Calculated properties

HSE06@PBE gives the (11-20) surface of SnSi5 (P3m1) (4.0 Å film, hydrogen-capped) an electron affinity of 2.71 eV.
DFT (LDA) predicts that Nb2Si3C5 (Cm) has a density of states within about 0.4 eV of the Fermi energy of 0.490 states/eV per atom.
DFT (r2SCAN) predicts that a neutral B monovacancy (V_B) (site 1 of 2) in FeNiB2 (Amm2) (24-atom cell, from the pure elements) (remark: doubtful: it includes the strain energy of another functional's geometry) has a ΔEf of 1.31 eV.
DFT (PBE) predicts that L12 Fe3Ni has an atomic volume of 11.6 Å^3/atom.
DFT (LDA) gives YInScAlN4 (Cm) (remark: doubtful) a hole conductivity effective mass (directional harmonic mean) of 1.994 m0.
DFT (PBE) gives PbCdSSe(11-20) surface (R3m) (10.6 Å film) a VBM depth below vacuum of 5.21 eV.
DFT (LDA) gives GeSc2SeTe3(100) surface (Imm2) (8.7 Å film) (remark: doubtful: it includes the strain energy of another functional's geometry) a specific surface energy of 0.33 J m⁻².
DFT (LDA) gives ZnMnTe2 (P312) (remark: not the ground state) a theoretical VBM–CBM gap of 0.00 eV. Measurements on ZnMnTe2 (alloy, F-43m) find an optical gap of 2.0 eV (UV-vis-NIR absorption edge).
rev-vdW-DF2 gives a Bi atom occupying a Sn lattice site (Bi_Sn) (next to 4 Ge) in ordered Sn0.25Ge0.625Si0.125 (R3m) (12.5% Bi) a density of states within about 0.4 eV of the Fermi energy of 0.134 states/eV per atom.
MACE-MPA-0+D3(BJ) (machine-learned potential) gives Sr3SnHfTiO9 (Amm2) an atomic volume of 13.2 Å^3/atom.
DFT (PBEsol) gives a vanadium atom occupying a Mo lattice site (site 2 of 2) in delta-MoN (P63mc) (1 in 16) a density of states within about 0.4 eV of the Fermi energy of 0.426 states/eV per atom.
r2SCAN+rVV10 gives D03 Fe3Co(110) surface (Fm-3m) (4.0 Å film) (remark: doubtful: it includes the strain energy of another functional's geometry) a specific surface energy of 2.78 J m⁻².
DFT (PBEsol) predicts that ordered PbSn2Se1.5Te1.5 (P2/m) has a lattice parameter a of 7.503 Å, a unit-cell edge length b of 4.353 Å and a c-axis length of 10.70 Å.
MACE-MPA-0 (machine-learned potential) gives NiNbO4(001) surface (P2/c) (9.9 Å film) a specific surface energy of 1.05 J m⁻².
PET-OMat-S+D3(BJ) (machine-learned potential) gives a C atom occupying a N lattice site (C_N) (site 1 of 3) in GaAl5N6 (P31m) (1 in 18) an energy of substitution of 4.42 eV.
PET-OMat-S (machine-learned potential) gives Fe2CoPd(110) surface (P4/mmm) (3.9 Å film) a specific surface energy of 1.97 J m⁻².
DFT (PBE) predicts that a sheet of MoReS4 (Pmmn) (1 layer) has a WF of 4.51 eV.
DFT (LDA) gives Rb2SiF6 (Fm-3m) a theoretical maximum bandgap in the neighbourhood of the Fermi energy of 7.053 eV and a theoretical HOMO-LUMO energy gap ΔEHL of 7.053 eV.
DFT (PBEsol) predicts that a 2D slab of TiS3 (P21/m) (2 layers) has a theoretical minimum direct band gap of 0.204 eV. In the lab, bulk TiS3 (P21/m) shows an optical gap of 1.0 eV (rounded literature value).
HSE06+D3(BJ) gives Hf substituting for Al in Ba2AlTaO6 (Fm-3m) (1 in 4) a theoretical maximum bandgap in the neighbourhood of the Fermi energy of 4.658 eV and a theoretical HOMO-LUMO energy gap ΔEHL of 0.000 eV.
DFT (PBEsol) gives a slab model of the (110) surface of TaC (about 8 Å thick, with Ti for the outermost Ta) a density of states within about 0.2 eV of the Fermi energy of 0.347 states/eV per atom.
DFT (PBEsol) predicts that a Ga atom occupying a Zn lattice site (Ga_Zn) in ZnN2O6 (Pa-3) (1 in 4) has a net spin magnetization integrated over the cell of 0.998 μ_B and a maximum site-projected spin moment of 0.069 μ_B.
vdW-DF gives ordered HfGe0.5Si1.5N4 (Pm) (remark: doubtful: it includes the strain energy of another functional's geometry) a formation energy from the elements of -0.99 eV atom⁻¹.
DFT (PBEsol) gives a neutral Ru-on-Ir antisite in RuIr (P-6m2) (36-atom cell) an average outward relaxation of the first-neighbor shell around the defect of -0.011 Å and a max. displacement of host atoms of 0.012 Å.